{"formula": "Bi2OSe2", "sg": "C2/m", "xc": "r2SCAN+D4", "net magnetic moment μ [μB/atom]": 0.00}
{"formula": "Co3Mg2Si", "sg": "R-3m", "xc": "r2SCAN meta-GGA", "average vacancy-set energy [eV]": 1.82}
{"formula": "SnBrCl", "sg": "Pnma", "xc": "r2SCAN meta-GGA", "modulus of elasticity in shear [GPa]": 8, "E-modulus [GPa]": 19}
{"formula": "AgTlTe2", "sg": "P4/nmm", "xc": "r2SCAN meta-GGA", "net magnetic moment μ [μB/atom]": 0.00}
{"formula": "Cu2BaGeS4", "sg": "I-42m", "xc": "r2SCAN meta-GGA", "volume [Å^3/atom]": 21.4, "expt.": "Cu2BaGeS4 (P31): volume = 21.65 Å³/atom (diffraction)"}
{"formula": "GaAgSe2", "sg": "P-4m2", "xc": "HSE06+D3", "calculated lowest direct bandgap [eV]": 1.03, "calculated band gap with SOC [eV]": 0.93, "density [g/cm3]": 5.83, "energy above the convex hull of competing phases [meV/atom]": 33, "expt.": "GaAgSe2 (I-42d): band gap = 1.83 eV (direct); GaAgSe2 (chalcopyrite, I-42d): band gap = 1.8 eV (298 K), density = 5.84 g/cm³ (X-ray)"}
{"formula": "Ti15MnPb16O48", "sg": "Fm-3m", "xc": "r2SCANh", "calculated band gap [eV]": 2.53}
{"formula": "1T-TiS2", "sg": "P-3m1", "xc": "r2SCAN+D4", "bulk modulus K [GPa]": 39, "expt.": "bulk modulus = 45.9 GPa"}